Calculated properties

We ran MS-PBEl on W7Al (#123) and found that its theoretical energy band gap is 0.00 eV.

We ran r2SCAN on Rh7Co (I4/mmm) and found that its DOS within ~0.4 eV of EF is 1.211 states/eV per atom, its isotropic shear modulus μ (Hill approximation) is 154.6 GPa, its Hill Young's modulus EH is 388.4 GPa, its maximum local spin moment is 2.253 Bohr magnetons, its Poisson's ratio νH in the Hill approximation is 0.256 and its polycrystalline longitudinal sound velocity is 6.270 km s⁻¹.

When ordered W1.5Mo1.5Ni (#99) is calculated with HSE06, the elastic stiffness coefficient c33 is 330.2 GPa, the elastic stiffness coefficient c44 is 152.1 GPa and the Poisson's ratio νH in the Hill approximation is 0.361.

When CeAs5 (P21/m) is calculated with PBEsol+SOC, the DOS within ~0.4 eV of EF is 1.452 states/eV per atom, the maximum local spin moment is 0.355 Bohr magnetons and the largest magnitude of the atomic orbital moment μL is 0.367 Bohr magnetons.

When Pt3AuY2 (#99) is calculated with HSE06 (remark: doubtful), the DOS within ~0.2 eV of EF is 0.304 states/eV per atom.

When InFe7N2 (#225) (+1.5% biaxial strain in the (001) plane, other dimensions held) is calculated with HISS, the theoretical energy band gap is 0.00 eV.

When MoW4TaAs6 (#156) is calculated with r2SCAN, the V/N is 17.7 A^3/atom.

We ran BEEF-vdW on Fe7Si (#139) and found that its V/N is 11.5 A^3/atom.

When PtBaO3 (#182) is calculated with LDA (remark: doubtful), the effective mass of electrons is 1.71 m_0.

Measurements on C4N5S3 (P-1) at ambient pressure find a volume of 13.91 Å³/atom (293 K, diffraction). We ran r2SCAN+rVV10 on C4N5S3 (#2) (at 6 GPa) and found that its V/N is 11.2 A^3/atom.

When PtCoW2 (#47) is calculated with PBEsol, the V/N is 14.0 A^3/atom.

When C3H6CrN2O6 (#11) (-1.5% biaxial strain in the (001) plane) is calculated with r2SCAN, the theoretical direct gap Eg,dir is 1.580 eV.